First-principles data

r2SCAN+U run on MnGe(BO3)2 (space group R-3) finished: formation energy from the elements = -2.4 eV atom⁻¹
r2SCAN run on Ni15CuSi24 (space group P3m1) finished: mass density = 5.21 g/cm^3, energy relative to competing phases = 27 meV per atom, E_coh = 5.00 eV atom⁻¹, density of states at the Fermi level = 0.25 per eV per atom
PBEsol run on (210)-oriented ε-Ti2N surface finished: workfunction = 3.9 eV
the study of adsorption in HSE06 (starting from r2SCAN's structures) run on ScInTe3 (space group Cmc21), (010) surface (remark: at this coverage) finished: hybrid-DFT (HSE06) adsorption energy for *H = 1.34 eV
r2SCAN run on Ba2ScInO5 (space group Ima2), neutral O vacancy finished: change in total supercell magnetisation on introducing a vacancy = 0.00 μ_B
r2SCAN run on (210)-oriented CeIrGe surface (space group Pnma) finished: workfunction = 3.2 eV
r2SCAN+rVV10, against HSE06's band edges run on Sn3WO6 (space group C2/c), interstitial Ni finished: donor transition level below the conduction band minimum = 1.24 eV, ionisation energy of the defect's deepest level with respect to the closer band edge = 1.24 eV
r2SCAN run on CeNiPb (space group Pnma) finished: mass density = 9.90 g/cm^3, E_coh = 4.27 eV atom⁻¹, density of states at the Fermi level = 0.97 per eV per atom
r2SCANh run on Zn2Sn2SbP3 (space group C2) finished: V/N = 24 Å3/atom
r2SCAN run on LaInO (space group P4/nmm) finished: shear modulus μ = 18 GPa, Young's modulus = 48 GPa
r2SCAN+rVV10 run on (51-2)-oriented AgMgGaTe3 surface (space group Cm) finished: γ_surf = 0.4 J/m²
r2SCAN+rVV10, quasi-harmonic to first order run on ferroelectric LiNbO3 (space group R3c) finished: thermal expansion coefficient along the c axis at 300 K calculated with r2SCAN = 5.6 ×10⁻⁶ K⁻¹ [experimental value: linear thermal expansion coefficient 4 10⁻⁶/K (along c, 300 K)]
RPA on RPBE's orbitals, for r2SCAN's lowest face run on TaZn2Ga (space group P4/mmm) finished: γ_RPA = 1.81 J/m²
r2SCAN run on Ti3GeO7 (space group P21/m) finished: net magnetic moment μ = 0.0 μ_B/atom
r2SCAN run on Zr12CuC8 (space group R-3m) (remark: the magnetic order is undecided) finished: largest local moment = 0.08 μ_B, spontaneous magnetization = 0.08 T, magnitude of the spin polarisation of the Fermi-level density of states = 18 %
r2SCAN run on ScGaN2 (space group Pna21) finished: formation energy from the elements = -1.2 eV atom⁻¹
r2SCAN+U run on Sr16IrV7O32 (space group P4/mmm) finished: shear modulus μ = 80 GPa, Young's modulus = 201 GPa
r2SCAN+rVV10 run on (001)-oriented Ge2Sb2Se5 surface (space group P21/m) finished: ionization potential = 5.5 eV
r2SCAN+rVV10 run on Ag3TeS (space group P21/c) finished: mass density = 7.22 g/cm^3, energy relative to competing phases = 29 meV per atom, E_coh = 3.08 eV atom⁻¹
HSE06 run on Na2CaP2O7 (space group P-1) finished: calculated electronic band gap = 6.9 eV
r2SCAN run on Zr5Sb3 (space group P63/mcm) finished: mass density = 7.54 g/cm^3, energy relative to competing phases = 21 meV per atom, E_coh = 5.27 eV atom⁻¹, density of states at the Fermi level = 0.69 per eV per atom
r2SCAN, from the Fermi surface run on Y2Cu3 (space group Cmcm) finished: mean plasma frequency = 3.83 eV
HSE06 run on Ga4SnSb2Se (space group I-4) finished: net magnetic moment μ = 0.0 μ_B/atom
r2SCAN run on BaPtGe (space group P213) finished: V/N = 26 Å3/atom [experimental value: volume 25.59 Å³/atom (diffraction)]
PBE0 run on Zn7CrHf8F48 (space group C2/m) (remark: the magnetic order is undecided) finished: net magnetic moment μ = 0.1 μ_B/atom
r2SCAN, against HSE06's band edges run on Cd2GeSiP4 (space group I-4), interstitial Fe finished: donor transition level below the conduction band minimum = 0.81 eV, acceptor level above the VBM = 1.90 eV, ionisation energy of the defect's deepest level with respect to the closer band edge = 0.81 eV
r2SCAN run on VCo (space group Pm-3m) finished: bulk modulus K = 211 GPa
r2SCAN+rVV10 run on ErCuSb2 (space group P4/nmm) finished: mass density = 8.96 g/cm^3, energy relative to competing phases = 5 meV per atom, density of states at the Fermi level = 0.28 per eV per atom
r2SCAN run on Sc3Ti4N8 (space group C2/m) finished: V/N = 11 Å3/atom
r2SCAN+rVV10 run on BiAlO3 (space group Pcca) finished: net magnetic moment μ = 0.0 μ_B/atom
r2SCAN run on Fe5Ni4 (space group I4/mmm) finished: E_form of the lowest-energy stoichiometric antisite pair = 0.07 eV
RPBE run on (110)-oriented beta-PdZn surface (space group P4/mmm), slab: large finished: RPBE ΔE_ads(*C) = 3.80 eV, energy of adsorption of CH3 (GGA-RPBE) = 1.14 eV, ΔE_C* − ΔE_CH3* from RPBE = 2.65 eV